Task: estimate the r²SCAN result for KReF6 (Fm-3m).
Answer: volume 23 Å³/atom

Q: What does PET-OMat-S (machine-learned potential) give for the Mo-Mn compound Mo3Mn5 (P4/mmm, no. 123)?
A: The volume is 13 Å³/atom.

Q: What does PBEsol give for lithium actinium iron hydride (LiAcFeH6) (P3m1, no. 156)?
A: The density is 5.700 g/cm³, the mean distance to the nearest neighbour is 1.720 Å, the lattice constant a is 4.701 Å, the lattice constant c is 4.503 Å and the mean distance from the Li site to its 9 nearest neighbours is 2.244 Å.

Task: estimate the r²SCAN result for TiBi2ScO6 (R3) (on the lattice of TiBi2FeO6).
Answer: elastic constant C44 60.13 GPa, Poisson's ratio (Hill average) 0.426, longitudinal speed of sound in a polycrystal 4.425 km/s, transverse speed of sound in a polycrystal 1.589 km/s and elastic Debye temperature 230.2 K

Task: estimate the AM05 result for strontium magnesium sulfide (Sr4MgS5) (I4/mmm, no. 139).
Answer: hole mass (harmonic mean over directions) 0.612 m_e

Q: What does MACE-MPA-0 (machine-learned potential) give for Co2NiIr2Al5 (P1) (P1 order)?
A: The shear modulus (Hill average) is 96.47 GPa, the Young's modulus (Hill average) is 250.1 GPa, the highest zone-centre vibration of the computed cell is 392.6 cm⁻¹, the energy relative to the Cm order is -0.425 meV/atom, the Poisson's ratio (Hill average) is 0.296 and the longitudinal speed of sound in a polycrystal is 6.040 km/s.

Task: estimate the PBEsol result for NaTlMnH6 (F-43m) (remark: not the ground state).
Answer: magnetic moment 0.3 μB/atom

When unstrained NbB (Cmcm) is measured, the volume is 11.39 Å³/atom (diffraction).
Task: estimate the PET-MAD-S 1.6 (machine-learned potential) result for CrB-type niobium monoboride (+3% isotropic strain within the (010) plane).
Answer: volume 12 Å³/atom

Task: estimate the r²SCAN result for SiSeS (P2/m, no. 10).
Answer: formation energy -0.2 eV/atom

Q: What does rVV10 give for W6TeS3 (Amm2, no. 38)?
A: The density of states within about 0.2 eV of the Fermi level is 0.715 states/eV per atom.

Q: What does PBEsol give for hafnium dodecaboride (HfB12) (Fm-3m, no. 225)?
A: The density of states within about 0.4 eV of the Fermi level is 0.098 states/eV per atom, the shear modulus (Hill average) is 205.8 GPa, the Young's modulus (Hill average) is 482.1 GPa, the elastic constant C11 is 440.0 GPa, the elastic constant C12 is 146.4 GPa and the elastic constant C44 is 258.1 GPa.

Q: What does PET-OMAD-S+D3(BJ) (machine-learned potential) give for Ca4Cd2As2BiSb (Cm)?
A: The bulk modulus is 46 GPa.

Task: estimate the r2SCAN+D3(BJ) result for CIN (R3m, no. 160).
Answer: hole mass (harmonic mean over directions) 2.349 m_e

Task: estimate the mBJ result for POCl3 (Pmn21, no. 31).
Answer: theoretical band gap 6.0 eV

Task: estimate the HSE06 result for PbZn2SSe2 (P3m1, no. 156) (remark: doubtful: the gap is so narrow that the bands may be crossed or inverted).
Answer: theoretical smallest direct gap 1.390 eV

Q: What does HSE06 give for FePSe (P21/c, no. 14) (uniaxially strained by +1.5% along [001], zero transverse strain)?
A: The electron effective mass is 2.44 m_e.

Q: What does GFN1-xTB (tight binding) give for In6P4AsSb (P3m1) (-3% biaxial strain in the (0001) plane)?
A: The volume is 27 Å³/atom.

Task: estimate the PBEsol result for the Ir-Co compound IrCo5 (C2/m, no. 12).
Answer: density of states within about 0.2 eV of the Fermi level 1.395 states/eV per atom, spin polarisation near the Fermi level -35.10 % and largest spin moment on one atom 1.750 μB

Q: What does rev-vdW-DF2 give for tantalum tungsten vanadium telluride (Ta2WVTe8) (P3m1, no. 156) (+1.6% isotropic strain within the (0001) plane) (remark: doubtful)?
A: The magnetic moment is 0.1 μB/atom.

Task: estimate the HSE06 result for RbFeO6I (P312, no. 149) (under 20 GPa pressure).
Answer: theoretical band gap 3.4 eV

Q: What does mBEEF give for Ge2BiSbSe6 (Cm, no. 8)?
A: The density of states within about 0.2 eV of the Fermi level is 0.306 states/eV per atom.

Task: estimate the SCAN+rVV10 result for lithium barium iron nitride (LiBa2Fe2N3) (C2/c, no. 15) (remark: doubtful: it includes the strain energy of another functional's geometry).
Answer: formation energy -0.7 eV/atom

Task: estimate the HSE06@PBE result for Y3AlO6 (R3) (at 12 GPa).
Answer: theoretical smallest direct gap 6.491 eV

Q: What does HSE06 give for the Mg-Ta-Ru compound MgTaRu2 (P4/mmm, no. 123)?
A: The bulk modulus is 185 GPa.

Q: What does LAK give for the Zr-Pt compound ZrPt7 (Fm-3m, no. 225) (uniaxial [111] strain of +3%)?
A: The density of states within about 0.2 eV of the Fermi level is 0.913 states/eV per atom.

Task: estimate the r²SCAN result for the In-Ga-Bi compound In6GaBi (P4/mmm, no. 123) (+3% isotropic strain within the (100) plane).
Answer: density of states within about 0.2 eV of the Fermi level 0.425 states/eV per atom and mean in-plane stress, positive in tension 0.190 GPa

Q: What does MACE-MPA-0 (machine-learned potential) give for MgCo2B2 (I4/mmm)?
A: The bulk modulus is 166 GPa.

Task: estimate the PBEsol result for cesium thorium iodide (Cs2ThI6) (Fm-3m, no. 225).
Answer: density 4.981 g/cm³, mean distance to the nearest neighbour 3.297 Å, lattice constant a 11.89 Å and mean distance from the Th site to its 6 nearest neighbours 3.038 Å

Task: estimate the PBEsol+D3(BJ) result for hexagonal La2O3 (P-3m1) (+4.5% shear strain between [1-100] and [0001]).
Answer: energy relative to the unstrained cell 7.268 meV/atom and shear stress 3.334 GPa

Q: What does HSE12s give for the Sc-Co-Rh-Sn compound Sc2CoRh3Sn2 (Fmmm, no. 69) (uniaxial [100] strain of -1.5%)?
A: The density of states within about 0.2 eV of the Fermi level is 0.392 states/eV per atom.

Task: estimate the PBEsol result for the Ta-Cu compound TaCu5 (P-62m, no. 189).
Answer: density of states within about 0.2 eV of the Fermi level 0.428 states/eV per atom

Task: estimate the PET-OMat-S (machine-learned potential) result for tantalum chromium aluminum carbide (TaCr2AlC2) (P63/mmc, no. 194).
Answer: elastic constant C44 106.0 GPa, Poisson's ratio (Hill average) 0.239, longitudinal speed of sound in a polycrystal 6.070 km/s, transverse speed of sound in a polycrystal 3.556 km/s and elastic Debye temperature 519.0 K